DFT results

[HISS] cesium hexafluoroiodate(V) (CsIF6) (R-3), under biaxial strain of +2% in the (10-10) plane, other dimensions fixed: calculated band gap = 5.8 eV
[HSE06] KBiSe2 (R3m), at 4.5 GPa: calculated band gap = 1.7 eV [experiment: KBiSe2 (R-3m): optical gap = 1.09 eV (at room temperature, by diffuse reflectance, on a powder)]